Simulation summary

In6Sn [C2/m] was studied in PET-OMAD-S (machine-learned potential) (remark: doubtful: it relaxed to a cell whose proportions differ from the given one's by over 8%), where its average volume per atom equals 25.8 Å³ per atom.
Zn2PBr [P3m1] was studied in PBE+D3(BJ), where its average volume per atom equals 23.4 Å³ per atom.
Within PBEsol, AgCrS2 [R3m] is found to have an average volume per atom of 17.4 Å³ per atom. When AgCrS2 (R3m) is measured, the volume is 18.11 Å³/atom (diffraction).
tetragonal Hf1 N3 Zr2 [I4/mmm] was studied in PBEsol, where its average volume per atom equals 11.7 Å³ per atom.
Within PBEsol, tetragonal Bi1 F6 K1 [P4₂/mcm] is found to have an average volume per atom of 17.8 Å³ per atom. In the lab, Bi1 F6 K1 (P-4c2) shows a volume of 17.33 Å³/atom (diffraction).
FeSi-type RuGe was studied in PBE, where its average volume per atom equals 14.6 Å³ per atom.
tetragonal C2 V1 Zr1 [P4/mmm] was studied in PBEsol, where its average volume per atom equals 10.8 Å³ per atom.
Within r2SCAN, R8 Si is found to have an average volume per atom of 18.1 Å³ per atom. Experiment gives Si (Fd-3m) a volume of 20.02 Å³/atom (298 K, diffraction).
Within PW91, θ-Al₂O₃ [C2/m] is found to have an average volume per atom of 9.7 Å³ per atom. Experimentally, it has a volume of 9.37 Å³/atom (diffraction).
Within PBE, alpha-quartz SiO2 [P3121] is found to have an average volume per atom of 12.8 Å³ per atom. As measured, SiO2 (P3121) has a volume of 12.55 Å³/atom (diffraction).
orthorhombic Ni1 Pd1 Si2 [Pmc2₁] was studied in PET-MAD-S 1.6 (machine-learned potential), where its average volume per atom equals 13.3 Å³ per atom.
orthorhombic S1 Se1 Sn1 [Imma] was studied in r2SCAN, where its average volume per atom equals 25.4 Å³ per atom.
zinc-blende CdTe [F-43m] was studied in PBE, where its average volume per atom equals 36.3 Å³ per atom. Experimentally, CdTe (F-43m) has a volume of 34.01 Å³/atom (diffraction).
Within PET-OMat-S+D3(BJ) (machine-learned potential), rhombohedral BiI₃ is found to have an average volume per atom of 42.1 Å³ per atom. In experiments on it, the volume is 42.23 Å³/atom (diffraction).
Within PET-MAD-S 1.6+D3(BJ) (machine-learned potential), zinc blende AlAs [F-43m] is found to have an average volume per atom of 22.6 Å³ per atom. In experiments on AlAs (F-43m), the volume is 22.67 Å³/atom (diffraction).
triclinic Al3 As4 Ga2 In1 P2 [P1] was studied in PBEsol, where its average volume per atom equals 22.8 Å³ per atom.
Within PBE, hexagonal Cu1 Ta1 [P-6m2] is found to have an average volume per atom of 15.7 Å³ per atom.
rhombohedral Co1 Cs2 F6 Li1 [R-3m] was studied in r2SCAN, where its average volume per atom equals 15.8 Å³ per atom.
Within PET-MAD-S 1.6 (machine-learned potential), monoclinic F3 Mg1 N3 Pd2 Pt1 [Pm] is found to have an average volume per atom of 12.8 Å³ per atom.
Within MACE-MPA-0+D3(BJ) (machine-learned potential), orthorhombic Ge1 Mg6 Si1 Sn1 [Imm2] is found to have an average volume per atom of 22.0 Å³ per atom.
rhombohedral Bi2 Mn1 Te4 [R-3m] was studied in PBE+D3(BJ), where its average volume per atom equals 30.5 Å³ per atom. Measurements on it find a volume of 31.69 Å³/atom (diffraction).
Within r2SCAN, trigonal Al1 Ga4 In1 N6 [P3] is found to have an average volume per atom of 11.9 Å³ per atom.
Within PBEsol, B-Nb₂O₅ [C2/c] is found to have an average volume per atom of 12.0 Å³ per atom. As measured, it has a volume of 11.91 Å³/atom (diffraction).
monoclinic Hf1 S4 Sn1 [C2/m] was studied in PBE+D3(BJ), where its average volume per atom equals 22.3 Å³ per atom.